Simulation summary

Calculations on FeIr7 [Fm-3m] (at 20 GPa) with AM05 (remark: not the ground state) yield a V/N of 12.9 Å³ per atom.
Calculations on the lithium zinc germanide LiZnGe [F-43m] with r2SCAN+SOC yield a V/N of 16.1 Å³ per atom. As measured, LiZnGe (P-6m2) has a volume of 16.49 Å³/atom (diffraction).